Task: estimate the DFT (r2SCAN) result for B4CaNb (P6/mmm).
Answer: product of resistivity and electron mean free path along the c direction 19.22 10⁻¹⁶ Ω m²

Q: What does r²SCAN+D4+SOC give for CuHg5 (P4/mmm)?
A: The V/N is 21 Å³ per atom.

Q: What does HISS+SOC give for Hf3OTa (Pm-3m) (under uniaxial strain of +1.5% in the [110] direction)?
A: The theoretical band-gap energy is 0.0 eV.

Task: estimate the DFT (r2SCAN) result for Al3Co2Cu (P4/mmm) (fixed AgCo2Al3 cell).
Answer: frequency of the lowest Γ-point optical mode (negative values denote imaginary frequencies) 96.05 cm-1

Task: estimate the hybrid DFT (HSE06) result for GaInN2 (R-3m) (ε_biax = +0.8% in the (10-10) plane).
Answer: theoretical band-gap energy 1.7 eV
When In0.5Ga0.5N (alloy, wurtzite, P63mc) is measured, the band gap is 1.75 eV (film, 295 K, optical absorption).

Q: What does WC give for V5Al (Cmmm)?
A: The D(E) averaged from about 0.2 eV below to about 0.2 eV above E_F is 1.007 states/eV per atom.

Task: estimate the GW (G0W0@r²SCAN) result for Br8CaSr3 (I4/mmm) (under uniaxial strain of +3% in the [001] direction).
Answer: theoretical E_g (direct) 6.156 eV

Task: estimate the WC result for P2Sc3Se (Immm).
Answer: D(E) averaged from about 0.2 eV below to about 0.2 eV above E_F 0.291 states/eV per atom

Task: estimate the MS-B86bl result for AlFeMn2 (F-43m).
Answer: D(E) averaged from about 0.2 eV below to about 0.2 eV above E_F 0.928 states/eV per atom, Fermi velocity averaged over the Fermi surface 2.142 10⁵ m/s, degree of spin polarisation around E_F 5.42 % and highest spin moment of any atom 3.377 μB

Task: estimate the DFT-PBEsol result for Au5Mn (Cmmm) (remark: without LO-TO splitting).
Answer: highest Γ-point phonon frequency 174 cm-1

Q: What does PET-OMAD-S (machine-learned potential) give for CdZn3SeTe3 (R3m)?
A: The V/N is 28 Å³ per atom.

Task: estimate the GW (G0W0@HSE06) result for MgSe4TeZn4 (Imm2).
Answer: theoretical band-gap energy 2.7 eV

Task: estimate the MACE-MPA-0 (machine-learned potential) result for CoNi4 (Immm).
Answer: V/N 11 Å³ per atom

Task: estimate the MACE-MPA-0 (machine-learned potential) result for Hg2Mg2Se3Te (R3m) (ε_biax = +2% in the (11-20) plane).
Answer: strain-induced change in total energy 5.056 meV/atom and half-trace of the in-plane stress tensor (compression negative) 1.303 GPa

Task: estimate the TPSSh result for Cu2HgS2SeSiTe (Cm) (-1.5% axial strain along [100] at fixed cross-section).
Answer: theoretical E_g (direct) 1.012 eV

Task: estimate the HSE06+D3(BJ) result for Hf2SSeTe2 (P3m1).
Answer: E_f -1.3 eV per atom

Q: What does DFT-PBEsol give for GeMgN2 (R3m) (ε_biax = +3% in the (10-10) plane) (remark: doubtful: the gap is so narrow that the bands may be crossed or inverted)?
A: The theoretical band-gap energy is 0.1 eV.
In the lab, GeMgN2 (Pna21) shows a band gap of 4.28 eV (film, optical transmittance).

Task: estimate the PET-OMat-S (machine-learned potential) result for TaFeCoSi (F-43m).
Answer: Hill shear modulus 111.1 GPa, Young's modulus (Voigt–Reuss–Hill average) 286.4 GPa, elastic stiffness constant C11 398.4 GPa, elastic stiffness constant C12 140.1 GPa, elastic stiffness constant C44 100.5 GPa and Poisson's ratio (Voigt–Reuss–Hill average) 0.289

Task: estimate the DD-r²SCANH result for B2BaO6Pb (R-3) (ε_biax = +2% in the (10-10) plane).
Answer: theoretical E_g (direct) 5.277 eV

Q: What does DFT (LDA) give for Cd2SeTe (Pmmn)?
A: The E_f is -0.4 eV per atom.

Q: What does DFT-PBEsol give for Ca3InO (Pm-3m)?
A: The V/N is 22 Å³ per atom.

Q: What does DFT (r2SCAN) give for BBaPRu2 (I4mm)?
A: The D(E) averaged from about 0.2 eV below to about 0.2 eV above E_F is 0.220 states/eV per atom, the direction-averaged Drude plasma frequency is 2.676 eV, the in-plane Drude plasma frequency is 2.938 eV, the Drude plasma energy ħω_p along the c axis is 2.053 eV, the direction-averaged ρλ is 35.71 10⁻¹⁶ Ω m² and the bulk resistivity × MFP, basal plane is 29.77 10⁻¹⁶ Ω m².

Task: estimate the hybrid DFT (HSE06) result for HfPt7 (Fm-3m).
Answer: Poisson's ratio (Voigt–Reuss–Hill average) 0.368, polycrystalline longitudinal sound velocity 4.163 km/s, transverse elastic wave velocity in the polycrystal 1.903 km/s and Θ_D (elastic) 255.4 K

Q: What does DFT (LDA) give for As2NbSi2Ti (P4mm)?
A: The V/N is 15 Å³ per atom.

Q: What does DFT-PBEsol give for Ba4Ge4LiZn3 (I-42m)?
A: The V/N is 26 Å³ per atom.

Q: What does SOGGA11 give for IrSnS (P21/c) (remark: doubtful: it includes the strain energy of another functional's geometry)?
A: The E_f is -0.5 eV per atom.

Q: What does hybrid DFT (HSE06) give for Al4NP2Bi (Pmm2) (remark: without LO-TO splitting)?
A: The highest Γ-point phonon frequency is 480 cm-1.

Task: estimate the SevenNet-0 (machine-learned potential) result for AsGaO4 (I-4).
Answer: Hill shear modulus 14.65 GPa, Young's modulus (Voigt–Reuss–Hill average) 35.92 GPa, elastic stiffness constant C11 44.24 GPa, elastic stiffness constant C12 -3.83 GPa, elastic stiffness constant C13 21.23 GPa and elastic stiffness constant C33 46.01 GPa

Q: What does DFT (r2SCAN) give for KY2NbO6 (C2/m) (on the lattice of KLa2NbO6) (remark: without LO-TO splitting)?
A: The highest Γ-point phonon frequency is 757 cm-1.

Task: estimate the DFT-PBEsol result for As4Ga3In (Amm2).
Answer: V/N 24 Å³ per atom

Q: What does PBEsol+SOC give for AgHfPdSn (F-43m) (fixed HfPdAgAl cell)?
A: The theoretical band-gap energy is 0.0 eV.

Task: estimate the hybrid DFT (HSE06) result for Al3As2GaSb2 (P-4m2).
Answer: m_e* 0.14 m₀